DFT results

formula; space group; case; functional; result; experimental value
hexagonal La₂O₃; P3̄m1; Ba atom occupying a La lattice site, 1 in 12; PBE; "a 3.969 Å; length of lattice vector c 6.217 Å; average of the 7 shortest interatomic distances from the doping site 2.752 Å; lattice volume change on a per-atom basis 2.190 %"; -
rhombohedral MgPbO₃; R3c; -; PBEsol; "a 5.407 Å; length of lattice vector c 14.36 Å"; -
rock salt HfN; -; P atom occupying a N lattice site, 1 in 16; PBE; "a 4.598 Å; average of the 6 shortest interatomic distances from the doping site 2.431 Å; lattice volume change on a per-atom basis 3.353 %"; -
orthorhombic MgCuP; Pnma; -; r2SCAN; "a 6.487 Å; cell length b 3.819 Å; length of lattice vector c 7.086 Å"; a = 6.538, b = 3.839, c = 7.175 Å (powder XRD, on the paper's own axes)
monoclinic Si₂CO₆; C2; -; PBEsol; "a 7.565 Å; cell length b 4.836 Å; length of lattice vector c 5.086 Å"; -
trigonal HfSSe; P3m1; under +1.5% of biaxial strain in the (0001) plane; PBE+D3(BJ); "a 3.715 Å; length of lattice vector c 5.888 Å"; -
monoclinic Sn₂GeSeTe₂; Cm; I atom occupying a Te lattice site (site 2 of 4), 25% I; PBE; "a 24.05 Å; cell length b 4.272 Å; length of lattice vector c 7.375 Å; average of the 3 shortest interatomic distances from the doping site 3.236 Å; lattice volume change on a per-atom basis 1.130 %"; -
tetragonal CsPbBr₃; I4/mcm; -; LDA; "a 7.931 Å; length of lattice vector c 11.76 Å; calculated density 5.206 g cm⁻³; mean distance to the closest neighbouring atom 3.050 Å; shortest interatomic distance d_min 2.917 Å"; CsPbBr3 (orthorhombic, Pnma): density = 4.87 g/cm³ (300 K)
cubic Cs₂PtI₆; Fm3̄m; -; PBEsol; a 11.28 Å; a = 11.158 Å (diffraction)
trigonal Sc₂InN₃; P3̄m1; Zn atom occupying an In lattice site, 1 in 6; PBE; "a 3.230 Å; length of lattice vector c 15.74 Å; average of the 6 shortest interatomic distances from the doping site 2.314 Å; lattice volume change on a per-atom basis -0.999 %"; -
trigonal Ge₁₅Si; P3m1; -; PBE; "a 4.058 Å; length of lattice vector c 26.61 Å"; -
tetragonal RuNiAl₂; P4/mmm; -; PBE; "a 3.002 Å; length of lattice vector c 5.727 Å; calculated density 6.877 g cm⁻³; mean distance to the closest neighbouring atom 2.560 Å; shortest interatomic distance d_min 2.559 Å"; -
tetragonal MoPO₅; P4/n; Si atom occupying a P lattice site, 1 in 4; PBEsol; "a 6.277 Å; length of lattice vector c 4.213 Å; average of the 4 shortest interatomic distances from the doping site 1.620 Å; lattice volume change on a per-atom basis 2.299 %"; -
SiPb; P63mc; In substituting for Pb, 1 in 18; PBE; "a 4.411 Å; length of lattice vector c 7.282 Å; average of the 4 shortest interatomic distances from the doping site 2.634 Å; lattice volume change on a per-atom basis -0.696 %"; -
tetragonal IrPdGe; P4/nmm; -; r2SCAN; "a 3.891 Å; length of lattice vector c 6.255 Å"; -
Sr2SbCl; P3m1; -; PBEsol; "a 4.803 Å; length of lattice vector c 7.714 Å"; -
Sb₄Se₃Te₃; -; S atom occupying a Se lattice site (6-fold site) in a sheet, 1 in 6; r2SCAN; "a 4.251 Å; cell length b 7.105 Å; vertical distance between the top and bottom atoms 7.698 Å; average of the 6 shortest interatomic distances from the doping site 3.088 Å; change in the in-plane area per atom 1.283 %"; -
tetragonal LiSc₂Ga₂; P4/mbm; Hf atom occupying a Sc lattice site, 1 in 12; PBE; "a 6.844 Å; length of lattice vector c 4.137 Å; average of the 15 shortest interatomic distances from the doping site 3.198 Å; lattice volume change on a per-atom basis -0.667 %"; -
shandite-type Co₃Pb₂S₂; R3̄m; Al atom occupying a Pb lattice site (8-fold site), 12.5% Al; r2SCAN; "a 5.448 Å; length of lattice vector c 13.93 Å; average of the 8 shortest interatomic distances from the doping site 2.715 Å; lattice volume change on a per-atom basis -1.911 %"; -
PbFCl-type GdOBr; -; -; PBE; "a 3.900 Å; length of lattice vector c 9.137 Å"; a = 3.895, c = 8.116 Å
hexagonal ZrMoN₂; P6̄m2; -; PBEsol; "a 2.980 Å; length of lattice vector c 5.571 Å"; -
monoclinic Ga₃AlO₆; Cm; -; PBE; "a 12.38 Å; cell length b 3.056 Å; length of lattice vector c 5.826 Å"; -
tetragonal TiNbAl₆; P4/mmm; Zn atom occupying an Al lattice site (next to 8 Al and 4 Nb), 1 in 24; r2SCAN; "a 3.822 Å; length of lattice vector c 8.589 Å; average of the 12 shortest interatomic distances from the doping site 2.819 Å; lattice volume change on a per-atom basis 0.029 %"; -
trigonal InGaSb₂; P3m1; -; PBE; "a 4.533 Å; length of lattice vector c 7.476 Å; calculated density 5.343 g cm⁻³; mean distance to the closest neighbouring atom 2.745 Å; shortest interatomic distance d_min 2.704 Å"; -
TaNb2CN2; C2; B substituting for C, under +2.4% of biaxial strain in the (100) plane (on the ordered crystal's own axes), 1 in 4; LDA; "a 6.331 Å; cell length b 5.227 Å; length of lattice vector c 4.193 Å; average of the 6 shortest interatomic distances from the doping site 2.259 Å; lattice volume change on a per-atom basis 0.311 %"; -
GaAlB2N4; Amm2; -; r2SCAN; "a 2.813 Å; cell length b 5.621 Å; length of lattice vector c 8.345 Å"; -
orthorhombic Hf₂CSi; Imm2; Sn atom occupying a Si lattice site, 25% Sn; r2SCAN; "a 3.136 Å; cell length b 7.683 Å; length of lattice vector c 5.036 Å; average of the 2 shortest interatomic distances from the doping site 2.372 Å; lattice volume change on a per-atom basis 4.424 %"; -
Th2S3-type Ti2O3; Pnma; -; PBEsol; "a 7.781 Å; cell length b 2.818 Å; length of lattice vector c 8.080 Å; calculated density 5.388 g cm⁻³; mean distance to the closest neighbouring atom 2.032 Å; shortest interatomic distance d_min 1.986 Å"; "a = 7.824, b = 2.85, c = 8.121 Å (powder, synchrotron X-ray diffraction, on the paper's own axes); Ti2O3 (hexagonal, R-3c): density = 4.6 g/cm³ (theoretical density)"
trigonal In₃NAs₂; P3m1; -; LDA; "a 3.990 Å; length of lattice vector c 10.00 Å"; -
orthorhombic WMoO₆; Cmm2; N atom occupying an O lattice site (site 3 of 4), 4.17% N; PBEsol; "a 10.75 Å; cell length b 10.77 Å; length of lattice vector c 3.876 Å; average of the 2 shortest interatomic distances from the doping site 1.922 Å; lattice volume change on a per-atom basis 0.442 %"; -
beta-TaNO; -; C atom occupying a N lattice site, 1 in 8; PBE; "a 5.022 Å; cell length b 5.090 Å; length of lattice vector c 5.221 Å; average of the 4 shortest interatomic distances from the doping site 2.155 Å; lattice volume change on a per-atom basis 0.694 %"; -
Ta2N; P-31m; -; PBEsol; "a 5.267 Å; length of lattice vector c 4.917 Å"; a = 5.285, c = 4.919 Å